Task: estimate the DFT-PBE result for hafnium molybdenum nitride (HfMoN$_2$) (space group P4/mmm).
Answer: D(E) averaged from about 0.2 eV below to about 0.2 eV above E$_F$ 0.650 states/eV per atom and mean Fermi velocity ⟨v$_F$⟩ 4.875 10⁵ m/s

Q: What does AM05 give for Ca3BaS (space group Pm-3m)?
A: The cell volume per atom is 35.9 Å3/atom.

Task: estimate the DFT-PBEsol result for Ag2SeBr6 (space group Fm-3m).
Answer: cell volume per atom 26.9 Å3/atom

Q: What does DFT-PBEsol give for Ga$_3$Al$_3$As$_5$Sb (space group P3m1)?
A: The cell volume per atom is 23.7 Å3/atom.

Q: What does rev-vdW-DF2 give for CdCl2-type nickel dichloride (biaxially strained by -2% in the (0001) plane)?
A: The net magnetization is 0.67 Bohr magnetons per atom.

Task: estimate the DFT-r2SCAN result for potassium zirconium molybdenum oxide (K$_2$ZrMoO$_6$) (space group P4/mmm).
Answer: unit-cell parameter a 4.040 Å, cell length c 8.143 Å, mass density 4.515 g/cm³, mean distance to the closest neighbouring atom 2.136 Å, minimum first-shell distance around O 1.851 Å and first-shell O bond distance (max.) 2.020 Å

Q: What does DFT-PBE give for BST 50/50 (BaSrTi$_2$O$_6$) (space group Fm$\bar{3}$m)?
A: The unit-cell parameter a is 7.969 Å, the mass density is 5.468 g/cm³ and the mean distance to the closest neighbouring atom is 2.157 Å.

Q: What does DFT-r2SCAN give for cadmium indium selenide (CdIn$_2$Se$_4$) (space group P$\bar{4}$2m) (biaxially strained by -0.5% in the (001) plane)?
A: The lattice strain perpendicular to the (001) planes is 0.558 %.

Q: What does DFT-r2SCAN give for magnesium zinc oxide (MgZnO$_2$) (space group P3m1)?
A: The cell volume per atom is 11.8 Å3/atom.

Task: estimate the PBE+D3(BJ) result for ReMoS$_2$Te$_2$ (space group P3m1) (biaxially strained by +2% in the (0001) plane).
Answer: unit-cell parameter a 3.343 Å, cell length c 12.66 Å, mass density 8.154 g/cm³, mean distance to the closest neighbouring atom 2.511 Å, minimum first-shell distance around Mo 2.424 Å and first-shell Mo bond distance (max.) 2.713 Å

When unstrained NaRhO2 (R-3m) is measured, a = 3.097, c = 15.527 Å (diffraction).
Task: estimate the DFT-PBEsol result for O3-NaRhO$_2$ (biaxially strained by -1.5% in the (0001) plane).
Answer: unit-cell parameter a 3.075 Å, cell length c 15.45 Å, mass density 6.218 g/cm³, mean distance to the closest neighbouring atom 2.127 Å, minimum first-shell distance around Na 2.356 Å and first-shell Na bond distance (max.) 2.356 Å

Q: What does DFT-PBE give for the Mn-Co-In compound MnCoIn$_2$ (space group Fm$\bar{3}$m) (external pressure of 3 GPa)?
A: The theoretical band gap E$_g$ is 0.00 eV.

Task: estimate the DFT-PBE result for the Y-Ni-Ga compound Y$_3$Ni$_3$Ga$_8$ (space group Cm).
Answer: cell volume per atom 17.6 Å3/atom

Measurements on BAs (F-43m) find a volume of 13.63 Å³/atom (diffraction).
Q: What does DFT-r2SCAN give for w-boron monoarsenide?
A: The cell volume per atom is 13.7 Å3/atom.

Task: estimate the DFT-PBE result for a freestanding sheet of tin(IV) selenide (SnSe$_2$).
Answer: theoretical E$_g$ (direct) 1.167 eV

When HfCo2 (Fd-3m) at ambient pressure is measured, the volume is 13.68 Å³/atom (diffraction).
Task: estimate the DFT (LDA) result for the Hf-Co compound HfCo$_2$ (space group Fd$\bar{3}$m) (external pressure of 9 GPa).
Answer: cell volume per atom 12.1 Å3/atom